Calculated properties

At the GGA-PBE level, hexagonal dicobalt germanide (at p = 6 GPa) shows a lattice parameter a of 3.967 Å, a cell length c of 4.951 Å, a calculated density of 9.377 g/cm3, an avg. NN distance rNN of 2.352 Å, a min. Co–1NN distance of 2.290 Å and a maximum first-shell Co–neighbour separation r_max of 2.603 Å. Experiment gives Co2Ge (NiAs type, P63/mmc) at ambient pressure a = 3.92, c = 5 Å. Experiment gives Co2Ge (hexagonal, P63/mmc) at ambient pressure a density of 8.91 g/cm³ (theoretical).
At the PBE+D3(BJ) level, LuIn2Bi2As (P-6m2, #187) (at the lattice parameters of ScIn2Bi2As) shows a computed band-gap energy of 0.00 eV.
According to GGA-PBEsol, Mn2NiO3 (P-3m1, #164) (under uniaxial strain of -1.6% in the [0001] direction) (remark: doubtful: the cells may differ in a second way, such as a distortion that only some of them made, so their differences needn't come from the stated change) has a net magnetic moment μ of 1.58 μ_B/atom.
According to GGA-PBEsol, Na4AgAlSn2 (C2/m, #12) (under uniaxial strain of +1% in the [001] direction) has a cell volume per atom of 26.1 A^3/atom.
According to revPBE, zinc-blende ZnS (F-43m) (+2.4% biaxial strain in the (001) plane) has an electron effective mass m* of 0.17 m₀. As measured, unstrained ZnS (F-43m) has an electron mass of 0.2 m_e (infrared cyclotron resonance in pulsed fields).
According to DFT-LDA, LiZrNbCo (Pmm2) has a N(E) within ~0.2 eV of EF of 0.895 states/eV per atom.
According to r2SCAN meta-GGA, Ga2AlBN4 (Pm) has an electron effective mass m* of 0.35 m₀.
At the GGA-PBEsol level, HfSn3S8 (R-3m) (-1.5% uniaxial strain along [1-100], other dimensions held) shows a computed band-gap energy of 0.55 eV.
According to MACE-MPA-0+D3(BJ) (machine-learned potential), Sc2InGaSe6 (P-6m2) has a heat of formation of -0.96 eV atom⁻¹.
At the rev-vdW-DF2 level, InB5As6 (Amm2) (at 3 GPa) shows a lattice parameter a of 6.704 Å, a b of 3.460 Å, a cell length c of 18.79 Å, a calculated density of 4.712 g/cm3, an avg. NN distance rNN of 1.994 Å and a min. As–1NN distance of 1.859 Å.
At the GGA-PBEsol level, Co3Ru3Ni2 (Pmm2, #25) shows a cell volume per atom of 11.4 A^3/atom.
At the GGA-PBEsol level, a free-standing 2D crystal of Sb2Se2Te (+1.6% equibiaxial in-plane strain) (remark: doubtful) shows an electron affinity of 4.98 eV.
At the GGA-PBE level, CoNiB (Fmmm, #69) (remark: doubtful: it includes the strain energy of another functional's geometry) shows a heat of formation of -0.24 eV atom⁻¹.
According to GGA-PBEsol, TaNbSe5 (Pm, #6) has a N(E) within ~0.2 eV of EF of 0.609 states/eV per atom.
At the GGA-PBE level, Mn2STe (R3m, #160) shows a net magnetic moment μ of 2.42 μ_B/atom.
According to PW91, BaSnNb2O6 (P4/mmm, #123) has a N(E) within ~0.2 eV of EF of 0.309 states/eV per atom.